- BaZrP₂ (R-3m): r2SCAN+SOC ΔH_f -1.36 eV per atom
- 2H-tungsten diselenide (P6₃/mmc), uniaxially strained by +1% along [11-20]: PBEsol on HSE06 bands + SOC isotropically averaged electron mobility μ_e at 300 K 195.6 cm²/Vs, μ_e along the stress axis at 300 K 191.0 cm²/Vs, directionally averaged hole mobility at 300 K 493.4 cm²/Vs, 300 K mobility of holes in the loading direction 601.7 cm²/Vs, mean transverse hole mobility μ_h (⊥ loading axis, T = 300 K) 439.2 cm²/Vs [experiment: WSe2 (P63/mmc): hole mobility 80 cm²/(V s) (1e+16 carriers per cm³, 295 K, Hall mobility, Hall coefficient and conductivity); unstrained WSe2 (P63/mmc): electron mobility 100 cm²/(V s)]
- Hf₂TiRu₃Fe₃Ge₃ (Imm2): DFT-r2SCAN ΔH_f -0.42 eV per atom
- Ti3S3Se2Te (R3), at 2 GPa: r2SCAN+D3(BJ) (remark: without LO-TO splitting) highest Γ-point phonon frequency 371 1/cm
- Al5As4Sb (I-4), -1.6% uniaxial strain along [001]: DFT-r2SCAN E_strain 1.450 meV atom⁻¹, stress along the uniaxial loading direction (positive for tension) -1.180 GPa
- P₂Se (P2₁/m), +0.75% biaxial strain parallel to (001): r2SCAN+D3(BJ) lowest zone-centre optic mode frequency (negative when imaginary) 79.43 1/cm
- Ir₂AuZn₃ (Cmmm): DFT-HSE06 ΔH_f -0.29 eV per atom
- Cd₃AsClI₂ (Pm): DFT-HSE06 calculated minimum direct energy gap 1.592 eV
- Sc₂Se₂Te (Immm), +1% biaxial strain parallel to (100): DFT-r2SCAN maximum first-shell Se–neighbour separation r_max 2.729 angstrom, lattice strain Δd/d_0 of the (100) planes -0.477 %
- Co₂MoSi₃ (P-4m2): DFT-r2SCAN ΔH_f -0.35 eV per atom
- zinc-blende ZnO, uniaxially strained by -1.6% along [110]: DFT-r2SCAN volume per atom 11.7 Å³/atom [experiment: unstrained ZnO (P63mc): volume 11.80 Å³/atom (diffraction)]
- VZn2 (P6/mmm): WC (remark: not the ground state; doubtful) electronic DOS in a window of about ±0.2 eV centered on the Fermi energy 0.832 states/eV per atom, mean carrier speed at the Fermi energy 1.990 10⁵ m/s